First-principles data

Q: What does PBEsol give for Mo₂P (I4/mcm) (remark: without LO-TO splitting)?
A: The highest zone-center phonon frequency is 401 cm-1.

Q: What does r2SCAN give for Mo₂Ta₄C₃ (P3m1)?
A: The shear modulus (Hill average) is 152.8 GPa, the Young's modulus (Hill average) is 386.6 GPa, the elastic constant C11 is 502.2 GPa, the elastic constant C12 is 153.2 GPa, the elastic constant C13 is 160.0 GPa and the elastic constant C33 is 513.6 GPa.

Task: estimate the LDA (VWN) result for Ag₃P₁₁ (Cm).
Answer: calculated band gap 0.75 eV

Task: estimate the r2SCAN result for RuV₁₀ (C2/m).
Answer: lattice constant a 12.22 Å, lattice constant b 4.239 Å, lattice constant c 6.446 Å, density 6.984 g/cm³, mean distance to the nearest neighbour 2.530 Å and β of the conventional cell 119.6 °

Task: estimate the HSEsol result for GeSc₂S₄ (Cmme) (remark: doubtful: the cell's symmetry or starting geometry may have kept it from a lower structure).
Answer: calculated band gap 0.84 eV

Task: estimate the r2SCAN+rVV10 result for HfNi2Al5 (I4/mmm) (-4.5% biaxial strain in the (001) plane).
Answer: volume 13.4 Å³/atom

Task: estimate the SevenNet-0 (machine-learned potential) result for Hg₃PbTe₄ (I4̄2m) (remark: without LO-TO splitting).
Answer: highest zone-center phonon frequency 119 cm-1

Task: estimate the HSE06 result for Zn₂Au₂Ca₃Sb₄ (P3̄m1) (biaxially strained by +1.2% in the (0001) plane).
Answer: density of states within about 0.4 eV of the Fermi level 0.070 states/eV per atom

Q: What does PBEsol give for Cr4Sn (I4/m)?
A: The calculated band gap is 0.00 eV.

Task: estimate the r2SCAN+rVV10 result for NiCo₂Fe₃Mn₆ (Cm) ((001) biaxial strain, ε∥ = +1.5%, ε⊥ = 0).
Answer: calculated band gap 0.00 eV

Q: What does optB88-vdW give for C₆H₈N₂O₂ (P2₁/c)?
A: The hole mass (harmonic mean over directions) is 3.037 m_e.

Q: What does r2SCAN+rVV10 give for PtSn₂VTe₈ (P3̄m1)?
A: The calculated band gap is 0.00 eV.

Q: What does r2SCAN give for MoV₄Hf (Cmmm)?
A: The density is 8.787 g/cm³, the mean distance to the nearest neighbour is 2.550 Å, the lattice constant a is 4.445 Å, the lattice constant b is 13.05 Å, the lattice constant c is 3.115 Å and the mean distance from the Hf site to its 14 nearest neighbours is 2.932 Å.

Task: estimate the PBEsol result for MgRh4ZnGa2 (P4/mmm) (P4/mmm order with 100% unlike pairs).
Answer: density of states within about 0.4 eV of the Fermi level 0.310 states/eV per atom

Task: estimate the r2SCAN result for CoNa₂Se₂ (Ibam) (up-up-down spin configuration).
Answer: density of states within about 0.4 eV of the Fermi level 0.432 states/eV per atom, spin polarisation near the Fermi level -30.80 %, largest spin moment on one atom 2.288 μB and energy relative to the parallel start -6.203 meV per Co atom

Q: What does BEEF-vdW give for TaTe₂ (Pa3̄)?
A: The volume is 27.5 Å³/atom.
Experimentally, TaTe2 (C2/m) has a volume of 26.32 Å³/atom (diffraction).

Q: What does PBEsol give for NiVBaAs₂ (I4̄m2) (all spins aligned parallel)?
A: The density of states within about 0.4 eV of the Fermi level is 0.579 states/eV per atom, the spin polarisation near the Fermi level is 39.36 % and the largest spin moment on one atom is 1.107 μB.

Q: What does PET-OMat-S (machine-learned potential) give for NiCoZr₂Si₂ (R3̄m)?
A: The formation energy is -0.34 eV/atom.

Q: What does PBEsol give for InCuPdZr (F4̄3m)?
A: The elastic constant C44 is 75.44 GPa, the Poisson's ratio (Hill average) is 0.362, the longitudinal speed of sound in a polycrystal is 4.682 km/s, the transverse speed of sound in a polycrystal is 2.175 km/s and the elastic Debye temperature is 284.9 K.

Q: What does r2SCAN give for Nb₂AuCuAg₄Te₈ (I4̄m2)?
A: The hole mass (harmonic mean over directions) is 0.436 m_e.

Task: estimate the PBEsol result for BaRhSbO6 (P-31c).
Answer: volume 15.3 Å³/atom

Q: What does PET-OMat-S (machine-learned potential) give for In₂CuPdNi₂ (P6̄m2) (remark: without LO-TO splitting)?
A: The highest zone-center phonon frequency is 226 cm-1.

Q: What does PBEsol give for Pd₃SrB (Imma)?
A: The density of states within about 0.2 eV of the Fermi level is 0.293 states/eV per atom, the shear modulus (Hill average) is 37.65 GPa, the Young's modulus (Hill average) is 99.59 GPa, the Poisson's ratio (Hill average) is 0.323, the longitudinal speed of sound in a polycrystal is 4.289 km/s and the transverse speed of sound in a polycrystal is 2.195 km/s.

Q: What does PBEsol give for Zn2MoO4 (C2/c)?
A: The hole mass (harmonic mean over directions) is 0.309 m_e.